Q: What does HSE06 give for SbTe2Se3 (Pm) (remark: doubtful: it relaxed to a cell whose proportions differ from the given one's by over 8%)?
A: The DOS within ~0.4 eV of E_F is 0.344 states/eV per atom, the maximum phonon frequency at Γ (simulation cell) is 203.8 cm^-1 and the mixing enthalpy with respect to P2/m SbTe5 and P2/m SbSe5 is -42.83 meV atom⁻¹.

Q: What does r²SCAN+SOC give for Ti4TaWAl6 (C2/m)?
A: The DOS within ~0.4 eV of E_F is 0.623 states/eV per atom and the mixing enthalpy with respect to Cmmm Ti2TaAl3 and Cmmm Ti2WAl3 is 7.024 meV atom⁻¹.

Q: What does PBEsol give for CuAuMnGeSe4 (I-4)?
A: The DOS within ~0.4 eV of E_F is 0.270 states/eV per atom, the spin polarization P close to the Fermi level is 12.29 %, the G_Hill is 15.62 GPa, the modulus of elasticity (Hill average) is 43.35 GPa, the maximum phonon frequency at Γ (simulation cell) is 239.8 cm^-1 and the maximum local spin moment is 4.022 μ_B.

Q: What does PBEsol give for W2Ni6MgZn3 (I4mm)?
A: The DOS within ~0.4 eV of E_F is 0.527 states/eV per atom, the G_Hill is 87.61 GPa, the modulus of elasticity (Hill average) is 226.2 GPa, the maximum phonon frequency at Γ (simulation cell) is 337.1 cm^-1, the mixing enthalpy with respect to P4/mmm WNi3Zn2 and P4/mmm WNi3Mg2 is -9.166 meV atom⁻¹ and the ν (Hill average) is 0.291.

Q: What does WC give for WV2 (I41/amd)?
A: The DOS within ~0.4 eV of E_F is 0.674 states/eV per atom.

Q: What does HSE12 give for Ta4Mo3 (P6/mmm)?
A: The DOS within ~0.4 eV of E_F is 0.558 states/eV per atom.

Q: What does LDA give for In2PTe (P4/mmm)?
A: The DOS within ~0.4 eV of E_F is 0.288 states/eV per atom.

Q: What does PBEsol give for In5GaAs2Bi4 (C2)?
A: The DOS within ~0.4 eV of E_F is 0.113 states/eV per atom.

Task: estimate the LDA result for Mo2IrCu (Fmmm).
Answer: DOS within ~0.4 eV of E_F 0.980 states/eV per atom

Task: estimate the MS1 result for ZrSi5C4Ge2 (P3m1).
Answer: DOS within ~0.4 eV of E_F 0.226 states/eV per atom

Task: estimate the PBEsol result for Ag6TeSe6 (R-3m).
Answer: DOS within ~0.4 eV of E_F 0.423 states/eV per atom

Task: estimate the HSE06 result for ZrSn3Te7Se (Pm).
Answer: DOS within ~0.4 eV of E_F 0.496 states/eV per atom

Q: What does LDA give for SnCd2ZnO4 (Imma)?
A: The DOS within ~0.4 eV of E_F is 0.060 states/eV per atom.

Task: estimate the TM result for Ca3NbO4 (P2/c).
Answer: DOS within ~0.4 eV of E_F 0.177 states/eV per atom

Q: What does LDA give for ordered Hf0.5Ti0.5Nb4 (Cmmm)?
A: The DOS within ~0.4 eV of E_F is 1.414 states/eV per atom.

Task: estimate the HSE12 result for Mn2PtNi9 (P-3m1).
Answer: DOS within ~0.4 eV of E_F 0.238 states/eV per atom, spin polarization P close to the Fermi level -30.85 %, maximum local spin moment 4.071 μ_B and mixing enthalpy with respect to Pm-3m MnNi3 and Pm-3m PtNi3 -4.093 meV atom⁻¹

Q: What does HSE12s give for Hf6Al3CN2 (C2/m)?
A: The DOS within ~0.4 eV of E_F is 0.254 states/eV per atom.

Q: What does r2SCAN give for Hf2ZrGa3Al6 (Fmmm) (+0.8% biaxial strain in the (001) plane)?
A: The DOS within ~0.4 eV of E_F is 0.287 states/eV per atom, the strain energy is 2.030 meV atom⁻¹ and the mean in-plane normal stress in the tension-positive convention is 2.296 GPa.

Task: estimate the r2SCAN result for NiPtSi4 (P4/mmm).
Answer: DOS within ~0.4 eV of E_F 0.257 states/eV per atom and mixing enthalpy with respect to Fm-3m NiSi2 and Fm-3m PtSi2 29.45 meV atom⁻¹

Q: What does HSE06 give for TiTa2C3 (C2/m)?
A: The DOS within ~0.4 eV of E_F is 0.238 states/eV per atom.

Task: estimate the HISS result for Zr4V3CrGe4 (C2/m) (at 10 GPa).
Answer: DOS within ~0.4 eV of E_F 0.280 states/eV per atom

Q: What does r2SCAN give for ZrCoNiGa (Imm2)?
A: The DOS within ~0.4 eV of E_F is 0.259 states/eV per atom, the spin polarization P close to the Fermi level is 41.53 % and the maximum local spin moment is 1.510 μ_B.

Task: estimate the LDA (VWN) result for AlB2-type chromium diboride.
Answer: DOS within ~0.4 eV of E_F 0.771 states/eV per atom, spin polarization P close to the Fermi level 39.55 % and maximum local spin moment 0.777 μ_B
When it is measured, the ordered moment is 0.5 μB (hexagonal C32 (AlB2-type), single crystal, for Cr, neutron scattering).

Q: What does r²SCAN+SOC give for LaZrPb (P4/nmm)?
A: The DOS within ~0.4 eV of E_F is 1.078 states/eV per atom.

Task: estimate the r2SCAN result for Nb2Mo3 (Fmmm).
Answer: DOS within ~0.4 eV of E_F 0.539 states/eV per atom and maximum phonon frequency at Γ (simulation cell) 257.0 cm^-1

Task: estimate the r²SCAN+SOC result for Nb4V2Cu3Au (Amm2).
Answer: DOS within ~0.4 eV of E_F 0.651 states/eV per atom

Task: estimate the r²SCAN+D3(BJ) result for HfTi5W2Zn4 (I4/mmm).
Answer: DOS within ~0.4 eV of E_F 0.791 states/eV per atom

Q: What does r2SCAN give for La3YSc4Sb4 (I4mm) (+3.6% shear strain between [001] and [100])?
A: The DOS within ~0.4 eV of E_F is 0.974 states/eV per atom, the strain energy is 3.757 meV atom⁻¹ and the shear stress component is 1.180 GPa.

Task: estimate the r2SCAN result for ZrVGe (P4/nmm).
Answer: DOS within ~0.4 eV of E_F 0.465 states/eV per atom and maximum phonon frequency at Γ (simulation cell) 314.3 cm^-1

Q: What does SG4 give for Ta2AlGaB2 (Pm)?
A: The DOS within ~0.4 eV of E_F is 0.361 states/eV per atom and the mixing enthalpy with respect to Cmcm TaAlB and Cmcm TaGaB is -5.085 meV atom⁻¹.

Task: estimate the HSE06 result for BaSrMg4Ag6 (P6/mmm) (+3% biaxial strain in the (10-10) plane).
Answer: DOS within ~0.4 eV of E_F 0.403 states/eV per atom

Q: What does SCAN give for PbGe3 (I-42d)?
A: The DOS within ~0.4 eV of E_F is 0.096 states/eV per atom.